Computed values

* Ti3Cr2 (space group I4/mmm): r2SCAN+rVV10 (remark: doubtful: it includes the strain energy of another functional's geometry) E_form 0.2 eV atom⁻¹
* rhombohedral Cr₂Se₃: PBEsol lattice parameter a 6.239 Å, lattice constant c 17.19 Å, mass per unit volume 5.861 g/cm^3, ⟨d_NN⟩ 2.482 Å, shortest Se nearest-neighbour distance 2.477 Å, maximum distance from Se to its first-shell neighbors 2.548 Å [expt.: a = 6.25, c = 17.28 Å (diffraction); Cr2Se3 (M (monoclinic, I2/m), C2/m): density = 5.8 g/cm³]
* orthorhombic Cu₂InBi intermetallic (space group Pmm2): HSE06 E_form 0.2 eV atom⁻¹
* hexagonal tungsten nickel phosphide (WNiP) (space group P6̄2m): HSE06 cell volume per atom 12 Å³ per atom
* TaGe (space group P63/mmc): LDA cell volume per atom 21 Å³ per atom
* tetragonal strontium oxide (SrO₂) (space group I4/mmm), under 12 GPa: LDA cell volume per atom 12 Å³ per atom [expt.: SrO2 (I4/mmm) at ambient pressure: volume = 13.76 Å³/atom (diffraction)]
* Cs2BaTe2 (space group Ibam): PBEsol cell volume per atom 55 Å³ per atom
* trigonal Hf₄VSSe₉ (space group P3m1): HSE06+D3(BJ) magnetization M 0.1 μB/atom
* hexagonal zirconium cobalt silicide (ZrCo₆Si₆) (space group P6/mmm), [11̄00], [0001] shear strain component = +3.38%: PBEsol calculated band gap 0.0 eV
* tetragonal zinc gold gallium selenide (Zn₂AuGaSe₄) (space group I4̄2m): PBEsol cell volume per atom 23 Å³ per atom
* cubic Cs₂SiF₆ (space group Fm3̄m): PBEsol lowest Γ-point phonon frequency excluding acoustic modes (imaginary reported as negative) 63.14 cm^-1, average high-frequency dielectric constant 2.059, directionally averaged long-wavelength refractive index 1.435, n_e − n_o 0.000 [expt.: refractive index = 1.391 (cubic, at 589 nm)]
* monoclinic AuPd₅ intermetallic (space group C2/m), under 16 GPa: EAM (force field) cell volume per atom 14 Å³ per atom